First-principles data

Crystal, Symmetry, Case, Method, Theoretical energy gap [eV], experimental value
rutile-type zirconia, -, -, SCAN, 4.1, ZrO2 (phase not stated): band gap 5.8 eV (indirect)
Ba₄N₂HI, "R-3m, No. 166", +1.5% strain applied along the [0001] axis, PBEsol, 1.0, -
AlC₂, "P6/mmm, No. 191", in the AlB₂ lattice, HISS, 0.0, -
GaNb, "P2₁/m, No. 11", -, HISS, 0.0, -
L12 Ni₃Ge, -, -0.8% strain applied along the [111] axis, PBEsol, 0.0, -
ZnCa₃, "Pm-3m, No. 221", in the Ca₃Mg lattice, r2SCAN-L, 0.0, -
Ag4Si, Im-3m, -, HSE06, 0.0, -
cubic BaSnO3, Pm-3m, -, WC, 0.3, band gap 3.1 eV (perovskite)
ZnMg₄O₅, "I4/mmm, No. 139", -, DD-r2SCANH, 6.2, -
hafnon (hafnium silicate), -, (001) plane strained biaxially by -1.5%, HSE06, 7.3, unstrained HfSiO4 (amorphous): band gap 6.0 eV
NiRhPt4Al6, I4/mmm, -, BEEF-vdW, 0.0, -
Pt₂Se₃Te, "P3m1, No. 156", pressurized to 0.5 GPa, HSE06+D3(BJ), 0.0, -
GaTlMg₂Li₂O₆, "C2, No. 5", (001) plane strained biaxially by -0.75%, LDA, 1.8, -
SnAl₅, "Cmmm, No. 65", -, AM05, 0.0, -
zirconium disulfide (ZrS₂), "P2₁/c, No. 14", -, B3PW91, 1.9, "ZrS2 (phase not stated): band gap 1.68 eV (single crystal, 298 K, indirect, E perpendicular to c, optical transmission)"
CrAu₂O₂, "P-3m1, No. 164", "(0001) plane strained biaxially by +1%, remaining dimensions unchanged", MS-PBEl, 0.0, -
Mg4HfGe3O12, P-1, -, DD-RSH-CAM, 6.7, -
GaAu₂Ti, "P6₃/mmc, No. 194", -, HSE06, 0.0, -
zirconium trisulfide (ZrS₃), "P2₁/m, No. 11", "+3% [010] uniaxial strain, lateral dimensions fixed", HISS+SOC, 2.6, unstrained ZrS3 (P21/m): band gap 1.91 eV
TiCr5, C2/m, -, HISS, 0.0, -
SnCdNa₂Te₄, "I-4, No. 82", -, r2SCAN, 1.6, -
fluorite-type magnesium fluoride, "Fm-3m, No. 225", -, LDA, 6.4, MgF2 (P42/mnm): band gap 12.2 eV
HgCd₂MgS₄, "Pm, No. 6", +1.2% strain applied along the [001] axis, DD-RSH-CAM, 2.7, -
Ir₂EuBaGe₆, "Amm2, No. 38", -, HSE06, 0.0, -